{"formula": "Ag2Cu2TeO6", "case": "(010) film, about 9 Å thick (on the ordered crystal's own axes)", "xc": "BEEF-vdW", "remark": "not the ground state", "work function [eV]": 5.43}
{"formula": "MgCd2SSe2", "sg": "Cm", "case": "bismuth atom occupying a selenium lattice site (BiSe) (site 4 of 4), 1-in-12 replacement", "xc": "DFT-r2SCAN", "lattice constant a [Å]": 15.41, "lattice constant b [Å]": 4.297, "lattice constant c [Å]": 10.21, "mean distance from the doped site to its 4 nearest neighbours [Å]": 2.822, "change in volume per atom [%]": 1.521}
{"formula": "wolframite NiWO4", "experiment": "ordered moment 2.25 μB (single crystal, for Ni, single-crystal neutron diffraction)", "xc": "r2SCAN+rVV10", "remark": "not the ground state", "largest spin moment on one atom [μB]": 1.689}
{"formula": "(1 1 0) PtIn5 surface", "sg": "I4/mcm", "case": "7.0 Å slab", "xc": "DFT-HSE06", "work function [eV]": 4.03}
{"formula": "(11-20) FrCrSe2 surface", "sg": "R3m", "case": "5.8 Å slab", "xc": "DFT-r2SCAN", "net magnetic moment [μB per atom]": 0.75}
{"formula": "(11-20) Ti4AlSiN2 surface", "sg": "P-6m2", "case": "7.4 Å slab", "xc": "r2SCAN+D3(BJ)", "density of states within about 0.2 eV of the Fermi level [states/eV per atom]": 0.585}
{"formula": "(1 0 0) Rh2PdSi2 surface", "sg": "P4/mbm", "case": "13.8 Å slab", "xc": "HISS", "density of states within about 0.2 eV of the Fermi level [states/eV per atom]": 0.347}
{"formula": "AlSiO3", "case": "(10-10) film, about 8 Å thick (on the ordered crystal's own axes), with Se for the outermost O", "xc": "DFT-PBEsol", "electron affinity [eV]": 2.74}
{"formula": "(10-10) CaLa2Ag6 surface", "sg": "P6/mmm", "case": "14.3 Å slab", "xc": "vdW-DF-cx", "density of states within about 0.2 eV of the Fermi level [states/eV per atom]": 0.760}
{"formula": "(1 1 0) Zr5RhZn4 surface", "sg": "P4/mmm", "case": "4.7 Å slab", "xc": "DFT-HSE06", "work function [eV]": 3.90}
{"formula": "Co3NiB4", "sg": "Cm", "xc": "SevenNet-l3i5 (machine-learned potential)", "bulk modulus [GPa]": 303}
{"formula": "RbNaHgF6", "sg": "P312", "xc": "r2SCAN+SOC", "remark": "doubtful: the cell's symmetry or starting geometry may have kept it from a lower structure", "density of states within about 0.2 eV of the Fermi level [states/eV per atom]": 1.222}
{"formula": "NbNi3", "sg": "P63/mmc", "experiment": "NbNi3 (δ): formation enthalpy -130 kJ/mol", "xc": "DFT (LDA)", "remark": "doubtful: it includes the strain energy of another functional's geometry", "formation energy [eV per atom]": -0.32}
{"formula": "PtAl2", "case": "(311)-oriented film, thickness ~7 Å, Ni replacing the outermost Al atoms", "xc": "DFT-HSE06", "work function [eV]": 4.08}
{"formula": "NbGa", "sg": "I41/amd", "case": "(110) surface, 7.7 Å film", "xc": "DFT-PBEsol", "density of states within about 0.2 eV of the Fermi level [states/eV per atom]": 0.558}
{"formula": "(11-20) Cd5SSeTe3 surface", "sg": "R3m", "case": "6.7 Å slab", "xc": "DFT-PBEsol", "ionization potential [eV]": 5.43}